{"compound": "CsH2KPd", "space_group": "I4mm", "method": "LDA", "shear modulus (Hill average) [GPa]": 6.22, "Young's modulus (Hill average) [GPa]": 16.82, "elastic constant C11 [GPa]": 31.34, "elastic constant C12 [GPa]": 17.37, "elastic constant C13 [GPa]": 12.99}
{"compound": "BiGe2SbSe6", "space_group": "R3", "method": "rVV10", "shear modulus (Hill average) [GPa]": 15.50, "Young's modulus (Hill average) [GPa]": 39.92, "highest zone-centre vibration of the computed cell [cm⁻¹]": 293.4, "energy of mixing from GeBiSe3 and GeSbSe3 in the R-3 structure [meV/atom]": -0.005, "Poisson's ratio (Hill average)": 0.287}
{"compound": "Cd4S3Se2TeZn2", "space_group": "P1", "method": "Stillinger-Weber (force field)", "shear modulus (Hill average) [GPa]": 33.84, "Young's modulus (Hill average) [GPa]": 85.93, "highest zone-centre vibration of the computed cell [cm⁻¹]": 417.4, "energy of mixing from Cd2ZnSeTe2 and Cd2ZnSeS2 in the Cmc21 structure [meV/atom]": 12.80, "Poisson's ratio (Hill average)": 0.270, "longitudinal speed of sound in a polycrystal [km/s]": 4.529}
{"compound": "TiCu5Sb", "space_group": "P4/mmm", "method": "PET-OMat-S (machine-learned potential)", "shear modulus (Hill average) [GPa]": 22.23, "Young's modulus (Hill average) [GPa]": 62.20, "elastic constant C11 [GPa]": 111.7, "elastic constant C12 [GPa]": 94.39, "elastic constant C13 [GPa]": 92.35, "elastic constant C33 [GPa]": 152.1}
{"compound": "Cd3MgO8Sn2", "space_group": "R-3m", "method": "PBEsol", "shear modulus (Hill average) [GPa]": 41.92, "Young's modulus (Hill average) [GPa]": 114.5, "elastic constant C11 [GPa]": 196.6, "elastic constant C12 [GPa]": 111.4, "elastic constant C13 [GPa]": 108.8}
{"compound": "Sc6Li2CdGa3", "space_group": "Immm", "method": "PET-OMAD-S (machine-learned potential)", "shear modulus (Hill average) [GPa]": 37.52, "Young's modulus (Hill average) [GPa]": 94.41, "highest zone-centre vibration of the computed cell [cm⁻¹]": 359.9, "energy of mixing from Sc2CdGa and Sc2LiGa in the Fm-3m structure [meV/atom]": -5.857, "Poisson's ratio (Hill average)": 0.258, "longitudinal speed of sound in a polycrystal [km/s]": 5.096}
{"compound": "InN4Sc2Y", "space_group": "Pmm2", "method": "SevenNet-0 (machine-learned potential)", "shear modulus (Hill average) [GPa]": 89.82, "Young's modulus (Hill average) [GPa]": 230.7, "Poisson's ratio (Hill average)": 0.284, "longitudinal speed of sound in a polycrystal [km/s]": 7.235, "transverse speed of sound in a polycrystal [km/s]": 3.973, "elastic Debye temperature [K]": 564.3}
{"compound": "ordered Mg0.5Hg0.5Te", "space_group": "P3m1", "method": "PBEsol", "shear modulus (Hill average) [GPa]": 12.02, "Young's modulus (Hill average) [GPa]": 32.67, "elastic constant C11 [GPa]": 57.07, "elastic constant C12 [GPa]": 33.30, "elastic constant C13 [GPa]": 25.97}
{"compound": "CdO3Sr2", "space_group": "Immm", "method": "MACE-MPA-0 (machine-learned potential)", "shear modulus (Hill average) [GPa]": 38.71, "Young's modulus (Hill average) [GPa]": 99.77, "Poisson's ratio (Hill average)": 0.289, "longitudinal speed of sound in a polycrystal [km/s]": 4.869, "transverse speed of sound in a polycrystal [km/s]": 2.654, "elastic Debye temperature [K]": 343.4}
{"compound": "BaZnAsH", "space_group": "P4/nmm", "method": "PBEsol", "shear modulus (Hill average) [GPa]": 27.48, "Young's modulus (Hill average) [GPa]": 68.98, "elastic constant C11 [GPa]": 105.3, "elastic constant C12 [GPa]": 21.67, "elastic constant C13 [GPa]": 33.33}
{"compound": "InGa2AlP4", "space_group": "I-4", "method": "r2SCAN", "shear modulus (Hill average) [GPa]": 49.65, "Young's modulus (Hill average) [GPa]": 124.4, "elastic constant C11 [GPa]": 130.4, "elastic constant C12 [GPa]": 60.70, "elastic constant C13 [GPa]": 61.05}
{"compound": "Al3In2RhY3", "space_group": "P-62m", "method": "SevenNet-l3i5 (machine-learned potential)", "shear modulus (Hill average) [GPa]": 30.78, "Young's modulus (Hill average) [GPa]": 81.21, "elastic constant C11 [GPa]": 105.0, "elastic constant C12 [GPa]": 56.60, "elastic constant C13 [GPa]": 57.47, "elastic constant C33 [GPa]": 122.3}
{"compound": "Au9NiPt2", "space_group": "C2/m", "method": "EAM (force field)", "shear modulus (Hill average) [GPa]": 32.53, "Young's modulus (Hill average) [GPa]": 91.88, "highest zone-centre vibration of the computed cell [cm⁻¹]": 176.9, "energy of mixing from PtAu3 and NiAu3 in the R-3m structure [meV/atom]": -2.600, "Poisson's ratio (Hill average)": 0.412, "longitudinal speed of sound in a polycrystal [km/s]": 3.384}
{"compound": "Ca2Zn3STe4", "space_group": "R3m", "method": "MACE-MPA-0 (machine-learned potential)", "shear modulus (Hill average) [GPa]": 11.58, "Young's modulus (Hill average) [GPa]": 31.51, "elastic constant C11 [GPa]": 55.64, "elastic constant C12 [GPa]": 27.31, "elastic constant C13 [GPa]": 24.19, "elastic constant C33 [GPa]": 77.94}
{"compound": "Zn2SeCl2", "space_group": "P-3m1", "method": "rVV10", "shear modulus (Hill average) [GPa]": 16.15, "Young's modulus (Hill average) [GPa]": 42.07, "elastic constant C11 [GPa]": 87.35, "elastic constant C12 [GPa]": 35.82, "elastic constant C13 [GPa]": 15.17}
{"compound": "Sb2Se2BrCl", "space_group": "Cm", "method": "PET-OMat-S+D3(BJ) (machine-learned potential)", "shear modulus (Hill average) [GPa]": 11.65, "Young's modulus (Hill average) [GPa]": 29.73, "highest zone-centre vibration of the computed cell [cm⁻¹]": 227.2, "energy of mixing from SbSeCl and SbSeBr in the P63mc structure [meV/atom]": 1.022, "Poisson's ratio (Hill average)": 0.276}
{"compound": "Be2Cd4SeTe5", "space_group": "P3m1", "method": "PET-OMat-S (machine-learned potential)", "shear modulus (Hill average) [GPa]": 15.31, "Young's modulus (Hill average) [GPa]": 40.74, "elastic constant C11 [GPa]": 58.76, "elastic constant C12 [GPa]": 26.01, "elastic constant C13 [GPa]": 28.03, "elastic constant C33 [GPa]": 82.81}
{"compound": "Bi3CuO6", "space_group": "P2/m", "method": "PBEsol", "shear modulus (Hill average) [GPa]": 35.61, "Young's modulus (Hill average) [GPa]": 95.06, "Poisson's ratio (Hill average)": 0.335, "longitudinal speed of sound in a polycrystal [km/s]": 3.969, "transverse speed of sound in a polycrystal [km/s]": 1.978}
{"compound": "MgZn2O3", "space_group": "P3m1", "method": "PET-OMAD-S (machine-learned potential)", "shear modulus (Hill average) [GPa]": 41.49, "Young's modulus (Hill average) [GPa]": 112.8, "elastic constant C11 [GPa]": 208.5, "elastic constant C12 [GPa]": 106.6, "elastic constant C13 [GPa]": 89.26, "elastic constant C33 [GPa]": 216.7}
{"compound": "La3P4Y", "space_group": "Pm-3m", "method": "PBEsol", "shear modulus (Hill average) [GPa]": 48.84, "Young's modulus (Hill average) [GPa]": 121.8, "highest zone-centre vibration of the computed cell [cm⁻¹]": 244.0, "energy of mixing from LaP and YP in the Fm-3m structure [meV/atom]": 33.85, "Poisson's ratio (Hill average)": 0.246, "longitudinal speed of sound in a polycrystal [km/s]": 5.329}
{"compound": "CaCdCl2O2Pb", "space_group": "Cm", "method": "PBEsol", "shear modulus (Hill average) [GPa]": 16.77, "Young's modulus (Hill average) [GPa]": 44.66, "Poisson's ratio (Hill average)": 0.332, "longitudinal speed of sound in a polycrystal [km/s]": 3.512, "transverse speed of sound in a polycrystal [km/s]": 1.762}
{"compound": "Sc2Cu3Ga", "space_group": "R-3m", "method": "PET-OMat-S (machine-learned potential)", "shear modulus (Hill average) [GPa]": 47.85, "Young's modulus (Hill average) [GPa]": 123.4, "elastic constant C11 [GPa]": 170.4, "elastic constant C12 [GPa]": 59.70, "elastic constant C13 [GPa]": 62.12, "elastic constant C33 [GPa]": 168.9}
{"compound": "Nb2TiMo", "space_group": "C2/m", "method": "PET-MAD-S 1.6 (machine-learned potential)", "shear modulus (Hill average) [GPa]": 29.92, "Young's modulus (Hill average) [GPa]": 83.51, "Poisson's ratio (Hill average)": 0.396, "longitudinal speed of sound in a polycrystal [km/s]": 4.661, "transverse speed of sound in a polycrystal [km/s]": 1.936, "elastic Debye temperature [K]": 252.9, "measured": "Nb2TiMo (alloy, Im-3m): Debye temperature 322 K (calorimetric, T^3 term of low-temperature heat capacity)"}
{"compound": "MoN3TaW", "space_group": "R3", "method": "PET-OMat-S (machine-learned potential)", "shear modulus (Hill average) [GPa]": 176.1, "Young's modulus (Hill average) [GPa]": 453.9, "elastic constant C11 [GPa]": 608.9, "elastic constant C12 [GPa]": 217.3, "elastic constant C13 [GPa]": 233.8, "elastic constant C33 [GPa]": 637.3}
{"compound": "Ag2GaInO4", "space_group": "P-6m2", "method": "PBEsol", "shear modulus (Hill average) [GPa]": 36.23, "Young's modulus (Hill average) [GPa]": 99.81, "elastic constant C11 [GPa]": 187.1, "elastic constant C12 [GPa]": 84.74, "elastic constant C13 [GPa]": 89.42}
{"compound": "CaSn3Te4", "space_group": "Pm-3m", "method": "SG4", "shear modulus (Hill average) [GPa]": 25.45, "Young's modulus (Hill average) [GPa]": 64.96, "highest zone-centre vibration of the computed cell [cm⁻¹]": 178.0, "Poisson's ratio (Hill average)": 0.276, "longitudinal speed of sound in a polycrystal [km/s]": 3.670, "transverse speed of sound in a polycrystal [km/s]": 2.042}
{"compound": "Zn2HgSTe2", "space_group": "Imm2", "method": "PBEsol", "shear modulus (Hill average) [GPa]": 20.72, "Young's modulus (Hill average) [GPa]": 55.05, "Poisson's ratio (Hill average)": 0.328, "longitudinal speed of sound in a polycrystal [km/s]": 3.565, "transverse speed of sound in a polycrystal [km/s]": 1.803}
{"compound": "C2GeTi4Zn", "space_group": "P-6m2", "method": "SevenNet-l3i5 (machine-learned potential)", "shear modulus (Hill average) [GPa]": 69.25, "Young's modulus (Hill average) [GPa]": 177.0, "elastic constant C11 [GPa]": 231.4, "elastic constant C12 [GPa]": 89.43, "elastic constant C13 [GPa]": 83.12, "elastic constant C33 [GPa]": 221.3}
{"compound": "Si5Sn", "space_group": "I-4m2", "method": "PET-OMAD-S (machine-learned potential)", "shear modulus (Hill average) [GPa]": 37.93, "Young's modulus (Hill average) [GPa]": 97.63, "elastic constant C11 [GPa]": 136.5, "elastic constant C12 [GPa]": 37.92, "elastic constant C13 [GPa]": 56.91, "elastic constant C33 [GPa]": 111.6}
{"compound": "PbSSeSn", "space_group": "R3m", "method": "PBEsol", "shear modulus (Hill average) [GPa]": 32.15, "Young's modulus (Hill average) [GPa]": 81.23, "elastic constant C11 [GPa]": 97.74, "elastic constant C12 [GPa]": 29.25, "elastic constant C13 [GPa]": 44.57, "elastic constant C33 [GPa]": 82.55}
{"compound": "TiVTaC3", "space_group": "Imm2", "method": "SevenNet-l3i5 (machine-learned potential)", "shear modulus (Hill average) [GPa]": 169.8, "Young's modulus (Hill average) [GPa]": 428.2, "Poisson's ratio (Hill average)": 0.261, "longitudinal speed of sound in a polycrystal [km/s]": 7.839, "transverse speed of sound in a polycrystal [km/s]": 4.456, "elastic Debye temperature [K]": 679.5}
{"compound": "ordered ZnSe0.8Te0.2", "space_group": "R3m", "method": "Stillinger-Weber (force field)", "shear modulus (Hill average) [GPa]": 31.44, "Young's modulus (Hill average) [GPa]": 82.69, "elastic constant C11 [GPa]": 137.8, "elastic constant C12 [GPa]": 61.83, "elastic constant C13 [GPa]": 44.98, "elastic constant C33 [GPa]": 102.9}